Simulation summary

1. NaCl-type PuSb: DFT-LDA atomic volume 28.2 Å3/atom; vs observed: volume = 30.15 Å³/atom (diffraction)
2. HfZrAg in P4/mmm: PET-MAD-S 1.6 (machine-learned potential) atomic volume 20.9 Å3/atom
3. rhombohedral CsNaTlBi in R3m, rhombohedral: r²SCAN atomic volume 41.3 Å3/atom
4. tetragonal Ca3YPt4 in I4/mmm, tetragonal, -0.75% uniaxial strain along [001]: r2SCAN+D3(BJ) atomic volume 20.4 Å3/atom
5. FeSi2 in Fm-3m: r2SCAN-L atomic volume 12.8 Å3/atom; vs observed: FeSi2 (P4/mmm): volume = 12.47 Å³/atom (diffraction)
6. cubic MgTaRuIr in F-43m, cubic: HSE atomic volume 15.0 Å3/atom
7. monoclinic Ni3Fe2Co in Cm, monoclinic: GGA-PBEsol atomic volume 10.7 Å3/atom
8. hexagonal Sn6CuTe2 in P-62m, hexagonal: GGA-PBEsol atomic volume 26.2 Å3/atom
9. rhombohedral Sc2InTe in R3m, rhombohedral: PET-OMAD-S (machine-learned potential) atomic volume 24.4 Å3/atom
10. monoclinic Zr4TiSe5 in C2/m, monoclinic: r²SCAN atomic volume 21.5 Å3/atom
11. rhombohedral Pt2NiGe3 in R3m, rhombohedral: PET-OMat-S (machine-learned potential) atomic volume 17.5 Å3/atom
12. HfTiZr2Ta4Ge4 in P4mm, +1% uniaxial strain along [100]: PET-MAD-S 1.6 (machine-learned potential) atomic volume 18.2 Å3/atom
13. tetragonal WPt4 in I4/m, tetragonal: PET-OMAD-S (machine-learned potential) atomic volume 15.0 Å3/atom
14. monoclinic CuSO4 in C2/c, monoclinic: SevenNet-0 (machine-learned potential) atomic volume 13.7 Å3/atom; vs observed: CuSO4 (Pnma): volume = 11.36 Å³/atom (diffraction)
15. tetragonal Rb2CaBr4 in I4/mmm, tetragonal: r²SCAN atomic volume 39.3 Å3/atom
16. cubic Co2AlSi in Fm-3m, cubic, spins ferromagnetic: r²SCAN atomic volume 10.8 Å3/atom
17. triclinic C18H10Cl2O2S2 in P-1, triclinic, at 2 GPa: HSE06+D3 atomic volume 10.2 Å3/atom; vs observed: C18H10Cl2O2S2 (P-1) at ambient pressure: volume = 11.20 Å³/atom (130 K, diffraction)
18. rhombohedral GeSi6C3 in R3m, rhombohedral: rev-vdW-DF2 (remark: doubtful: the cells may differ in a second way, such as a distortion that only some of them made, so their differences needn't come from the stated change) atomic volume 14.2 Å3/atom
19. cubic Ba2CoNbO6 in Fm-3m, cubic: r²SCAN atomic volume 12.6 Å3/atom
20. hexagonal ScAl2Ga6 in P6/mmm, hexagonal: r²SCAN atomic volume 17.3 Å3/atom
21. hexagonal MgNb2B6 in P6/mmm, hexagonal: PET-MAD-S 1.6 (machine-learned potential) atomic volume 9.2 Å3/atom
22. RbYbO2 in R-3m: GGA-PBEsol atomic volume 15.9 Å3/atom; vs observed: volume = 16.15 Å³/atom (diffraction)
23. orthorhombic CFN in Pmmn, orthorhombic, at 1.5 GPa: PBEsol+D3(BJ) atomic volume 13.3 Å3/atom
24. cubic Nb6GaSn in Pm-3, cubic: AM05 atomic volume 17.6 Å3/atom
25. monoclinic Ca8Ni3Pb in Pm, monoclinic: PET-OMat-S (machine-learned potential) atomic volume 31.0 Å3/atom
26. TlH2N in P21/m, +1% biaxial strain in the (001) plane: rev-vdW-DF2 (remark: doubtful: a label or description may not fit the structure that was computed) atomic volume 13.9 Å3/atom
27. Nb6FeSb2 in P-62m: HSE atomic volume 17.9 Å3/atom
28. 84R-SiC: GFN1-xTB (tight binding) atomic volume 11.3 Å3/atom; vs observed: volume = 10.35 Å³/atom (diffraction)
29. monoclinic CaClI in C2/m, monoclinic: rev-vdW-DF2 atomic volume 34.2 Å3/atom
30. triclinic C10H10O4S2 in P-1, triclinic: r2SCAN+D3(BJ) atomic volume 9.7 Å3/atom; vs observed: volume = 10.29 Å³/atom (296 K, diffraction)
31. orthorhombic LaCrO3: PET-OMat-S (machine-learned potential) (remark: not the ground state) atomic volume 12.3 Å3/atom; vs observed: volume = 11.71 Å³/atom (diffraction)
32. C4H4N8 in P21/c, at 1 GPa: r2SCAN+D4 atomic volume 9.6 Å3/atom; vs observed: C4H4N8 (P21/c) at ambient pressure: volume = 10.39 Å³/atom (93 K, diffraction)